| Compound | Space group | Case | Method | Result | measured |
|---|---|---|---|---|---|
| GeP | C2/m | sheet, 2 layers | optB86b-vdW | E$_{vac}$ − E$_{VBM}$ 5.1 eV | - |
| MnNaAs | P4/nmm, no. 129 | neutral Na vacancy, 24-atom host supercell | DFT (PBEsol) | average outward relaxation of the first-neighbor shell around the defect -0.035 Å; maximum host-atom displacement 0.110 Å | - |
| FeB-type HfSi | Pnma | (100) surface, 3.4 Å film | DFT (PBE) | density of electronic states g(E) within roughly 0.2 eV on either side of the Fermi level 0.870 states/eV per atom | - |
| GaBN2 | P3m1 | (11-20) surface, 7.2 Å film | r2SCAN+rVV10 | theoretical bandgap 2.4 eV | - |
| B2 GaCo | Pm$\bar{3}$m, no. 221 | - | DFT (PBE) | cell parameter a 2.882 Å; ρ 8.929 g/cc; average nearest-neighbor distance 2.496 Å; mean nearest-neighbour (NN) distance of gallium for a coordination number of 8 2.496 Å | a = 2.878 Å (diffraction) |
| α-gallia | - | - | DFT (PBEsol) | cell parameter a 5.006 Å; cell parameter along the c axis 13.45 Å | a = 4.982, c = 13.433 Å (α (corundum)) |
| GeSc$_2$Se$_2$Te$_2$(100) | Imm2, no. 44 | d$_{slab}$ = 8.4 Å | optB88-vdW | EA 4.1 eV | - |
| Zn$_2$Mg$_5$O$_7$ | C2/m, no. 12 | Cu on the Mg site (site 1 of 3), Cu doping level: 20% | revPBE | total spin magnetic moment of the cell 1 μ_B; maximum local spin moment 0.599 μ_B | - |